Calculated properties

compound; symmetry; system; experiment; method; result
Ca(HSO4)2·H2O; No. 5; -; -; r2SCAN+rVV10; magnetic moment per atom 0.00 Bohr magnetons per atom
LiSi2N3; No. 36; -; -; a fit to the RPA's screening (on r2SCAN's bands); range-separation parameter 1.42 Å⁻¹
titanium vanadium nitride TiVN2; No. 166; -; -; GGA-PBE; V/N 9.2 Å³ per atom
praseodymium iron aluminum oxide Pr2FeAlO6; No. 139; -; -; r²SCAN; formation energy -3.07 eV per atom
cesium actinium copper selenide CsAc2CuSe4; No. 63; compare: mixture; -; RPBE; "V0 (RPBE) 34.56 Å³ per atom; RPBE formation energy -1.533 eV per atom"
cerium cobalt boride CeCoB4; No. 65; -; -; GGA-PBE; V/N 9.9 Å³ per atom
iron fluoride FeF6; No. 148; -; -; r2SCAN+U; V/N 13.2 Å³ per atom
ThTiO4; I41/amd; -; -; r²SCAN; computed minimum direct band gap 4.54 eV
iron palladium phosphide Fe4PdP; No. 164; -; -; r²SCAN; "maximum on-site magnetic moment 2.98 Bohr magnetons; saturation magnetisation μ_0M_s 1.76 T; abs(P(EF)) 10 %; energy change from FM to the most stable non-FM ordering 95 meV per magnetic atom"
V3O5; Cmcm; -; V3O5 (P2/c): ordered moment = 0.67 μB (for V, 1.5 K, neutron powder diffraction); r²SCAN; "maximum on-site magnetic moment 1.33 Bohr magnetons; saturation magnetisation μ_0M_s 0.66 T; abs(P(EF)) 100 %; energy change from FM to the most stable non-FM ordering 22 meV per magnetic atom"
H2SiO; No. 2; -; -; r2SCAN+D4; formation energy -1.09 eV per atom
manganese iron platinum germanide Mn6FePtGe; No. 6; -; -; r²SCAN; formation energy -0.22 eV per atom